Calculated properties

| Crystal | Symmetry | System | Functional | Volume [Å³ per atom] | measured |
|---|---|---|---|---|---|
| FeCo2 | R3m | - | EAM (force field) | 12.0 | - |
| MoRu11 | R32 | - | PBE | 13.9 | - |
| AuZn2Ga2 | Ccc2 | -1% biaxial strain in the (010) plane | PBE | 18.0 | - |
| K2Pd3Se4 | Fddd | - | PBEsol | 24.7 | - |
| HfTlAlBi2 | P-4m2 | - | PET-OMAD-S (machine-learned potential) | 31.0 | - |
| calcium titanate | Amm2 | - | RPBE | 12.3 | CaTiO3 (Pnma): volume = 11.17 Å³/atom (298 K, diffraction) |
| Ni8CO | P4/mmm | +3% uniaxial strain along [001] | PET-OMat-S (machine-learned potential) | 11.3 | - |
| rhombohedral barium titanate | - | +3% biaxial strain in the (0001) plane | MACE-MPA-0 (machine-learned potential) | 14.2 | unstrained BaTiO3 (R3m): volume = 12.83 Å³/atom (diffraction) |
| bismuth | P4/nmm | - | WC | 33.4 | Bi (R-3m): volume = 34.99 Å³/atom (4 K, diffraction) |
| MnFe2Ni3 | Pmmm | -3.6% biaxial strain in the (100) plane | PBEsol | 10.2 | - |
| Ir3Ge7-type molybdenum antimonide | - | at 1 GPa | PBE | 22.4 | - |
| BiAlO3 | R3m | +2.4% biaxial strain in the (0001) plane | r2SCAN | 11.7 | - |
| Ga4PN3 | P-43m | at 15 GPa | PBE+D3(BJ) | 12.5 | - |
| rubidium niobate | P4mm | - | PBE | 17.0 | RbNbO3 (P-1): volume = 17.27 Å³/atom (diffraction) |
| Ti8C5 | R-3m | - | r2SCAN | 12.4 | - |
| TaW2MoS8 | P3m1 | - | GFN1-xTB (tight binding) | 17.1 | - |